With MACE-MPA-0 (machine-learned potential), we obtain for CoTaGe2Si2 (space group R3m, no. 160) an elastic constant C44 of 95.40 GPa, a Poisson's ratio (Hill average) of 0.327, a longitudinal speed of sound in a polycrystal of 5.250 km/s, a transverse speed of sound in a polycrystal of 2.661 km/s and an elastic Debye temperature of 355.9 K.

Calculations on metatelluric acid (H2TeO4) (space group P2_12_12_1, no. 19) (biaxially strained by -1.5% in the (001) plane) with r2SCAN+D3(BJ) yield a longest distance from H to its first shell of neighbours of 1.008 Å and a strain normal to the (001) plane of 1.806 %.

With r²SCAN, we obtain for Si3GeO8 (space group Pmmm, no. 47) (+0.5% uniaxial deformation along [100]) a mean electron effective mass of 0.44 m_e.

Calculations on TiZrGe2 (space group Pmmn, no. 59) with PET-OMat-S (machine-learned potential) yield a volume of 17.9 Å³/atom.

Calculations on cubic HfO2 (space group Fm-3m) with PBE yield a volume of 10.8 Å³/atom. Experiment gives HfO2 (Fm-3m) a volume of 11.15 Å³/atom (diffraction).

With PET-OMat-S (machine-learned potential), we obtain for Nb2ZrN3 (space group Immm, no. 71) (biaxially strained by +2.4% in the (100) plane) an energy relative to the unstrained cell of 18.52 meV/atom and a mean in-plane stress, positive in tension of 10.49 GPa.

With PET-MAD-S 1.6 (machine-learned potential), we obtain for Al2B2N3P (space group Cm, no. 8) a lowest optical phonon at the zone centre (negative if imaginary) of 77.76 cm⁻¹.

With r²SCAN, we obtain for Pt2CoSi6 (space group Immm, no. 71) a formation energy of -0.45 eV/atom.

With PET-OMat-S (machine-learned potential), we obtain for anhydrous zinc sulfate (ZnSO4) (space group F-43m, no. 216) (at 1.5 GPa) a volume of 19.8 Å³/atom. In the lab, ZnSO4 (Pnma) at ambient pressure shows a volume of 11.48 Å³/atom (diffraction).

With PBE, we obtain for TiO2-II (space group Pbcn) (+0.8% uniaxial strain along [001]) an energy relative to the unstrained cell of 0.486 meV/atom and a uniaxial stress, positive in tension of 2.030 GPa.

Calculations on NbTiO4 (space group P-42_1m, no. 113) with r²SCAN (remark: doubtful) yield a formation energy of -3.04 eV/atom.

Calculations on Cd3HgZn2S6 (space group P3m1) (on the lattice of Cd3HgZn2Se6) with optB88-vdW yield a calculated band gap of 0.38 eV.

With PBEsol, we obtain for RbLaS2 (space group R-3m) a lowest optical phonon at the zone centre (negative if imaginary) of 68.49 cm⁻¹, a mean electronic relative permittivity of 4.822, a long-wavelength refractive index (mean over directions) of 2.196 and a birefringence (extraordinary less ordinary index) of -0.275.

Calculations on SnO (space group R-3m) (on the lattice of NiO) with PBEsol yield an elastic constant C11 of 824.6 GPa, an elastic constant C12 of 812.2 GPa, an elastic constant C13 of 1028 GPa, an elastic constant C33 of 590.1 GPa and an elastic constant C44 of 240.8 GPa.

Calculations on Sn2ScKO6 (space group Amm2, no. 38) with PBE yield a hole mass (harmonic mean over directions) of 1.629 m_e.

With PBEsol, we obtain for CuAu-ordered GaInSb2 a formation energy of -0.08 eV/atom.

With rev-vdW-DF2, we obtain for Mo2SeTe3 (space group P-6m2) (-2% biaxial strain in the (0001) plane) a lattice constant a of 3.406 Å, a lattice constant c of 27.89 Å, a density of 7.747 g/cm³, a mean distance to the nearest neighbour of 2.660 Å, a shortest distance from Mo to its first shell of neighbours of 2.554 Å and a longest distance from Mo to its first shell of neighbours of 2.718 Å.

With r²SCAN, we obtain for WTaN2 (space group Cm, no. 8) (biaxially strained by +0.8% in the (001) plane) a density of states within about 0.4 eV of the Fermi level of 0.394 states/eV per atom, an energy relative to the unstrained cell of 2.416 meV/atom and a mean in-plane stress, positive in tension of 4.073 GPa.

With SevenNet-0 (machine-learned potential), we obtain for MoNbO5 (space group Amm2, no. 38) (-0.5% uniaxial deformation along [001]) a volume of 14.2 Å³/atom.

With LDA+U, we obtain for W2NiLi2O8 (space group P-1, no. 2) (+2% biaxial (010) strain at constant perpendicular cell length) a net magnetic moment of 0.15 μB/atom.

Calculations on CdPbSTe (space group R3m, no. 160) with PET-OMat-S (machine-learned potential) yield a lowest optical phonon at the zone centre (negative if imaginary) of 53.68 cm⁻¹.

Calculations on AlIn2P2As (space group I-4m2, no. 119) with MACE-MPA-0 (machine-learned potential) yield a volume of 25.3 Å³/atom.

Calculations on RhCo3 (space group P-6m2, no. 187) with LDA yield a density of states within about 0.2 eV of the Fermi level of 1.277 states/eV per atom, a mean Fermi velocity of 2.658 10⁵ m/s, a spin polarisation near the Fermi level of -6.02 % and a largest spin moment on one atom of 1.631 μB.

With PBE, we obtain for layered hexagonal AlN (space group P63/mmc) (+2.4% uniaxial strain along [0001]) (remark: without LO-TO splitting) a highest zone-center phonon frequency of 693 cm-1. In the lab, AlN (F-43m) shows a highest zone-centre phonon of 646 cm⁻¹ (film, infrared spectroscopic ellipsometry).